LaAlO₃ in #140 | DFT-PBEsol | length of lattice vector a 5.329 Å | length of lattice vector c 7.593 Å
Mo2GaC MAX phase in P63/mmc | WC | DOS within ~0.4 eV of EF 0.595 states/eV per atom
TiPtCu₄ in #216 | DFT-HSE06 | Voigt-Reuss-Hill Poisson ratio ν_VRH 0.343
Ga₄NAs₂Sb in #121, O at the N position, 1-in-4 replacement | SevenNet-l3i5 (machine-learned potential) | substitution energy E_sub -2.03 eV
MgAgGaSe₃ in #8 | DFT-r2SCAN | ΔEf -0.82 eV per atom
Zr2Pt2AlBi in I-42d, (110) surface, 8.9 Å film | HISS+SOC (remark: doubtful: it includes the strain energy of another functional's geometry) | specific surface energy 1.83 J/m^2
chalcopyrite AgAlS₂ in #122 | WC | calculated max. energy gap near EF 2.071 eV | calculated energy gap between occupied and unoccupied states 2.071 eV [lab value: band gap 3.19 eV (single crystal, 300 K, thermoreflectance)]
PbVO₃Cl (001) surface in #62, 10.7 Å slab | DFT (LDA) | electron affinity 5.81 eV
Co₂WSi₂ in #139 | DFT-PBEsol | bulk modulus B0 244 GPa
Hf₃CdHg₂Ga₆ in #12 | DFT-r2SCAN | volume per atom 18.0 Å³/atom
Mg₂AgO₆I in #146, neutral Mg self-interstitial, simulation box of 40 atoms | r2SCANh | calculated energy gap between occupied and unoccupied states 1.615 eV
MnCr₂GeS₆ in #146, Sb at the S position (site 2 of 2), 1-in-18 replacement | DFT-PBEsol | length of lattice vector a 6.033 Å | length of lattice vector c 16.05 Å | ⟨dNN⟩ (dopant site, 4-fold coordination) 2.614 Å | relative variation of the volume per atom 4.107 %
LaSc2Rh9 in C2/m, (100) surface, 4.2 Å film | WC | E_vac − EF 4.21 eV
Ba4Pd3 in I-43d, Au substituting for Pd, 1 in 12 | optPBE-vdW | DOS within ~0.4 eV of EF 0.579 states/eV per atom
TaPtSi in #216 | DFT-HSE06 | DOS within ~0.4 eV of EF 0.829 states/eV per atom
MgTa2O6 in P42/mnm, Mo substituting for Mg, 1 in 4 | PBEsol+DMFT | max. long-lived d moment (PM state) 1.893 μB | max. instantaneous d moment 2.213 μB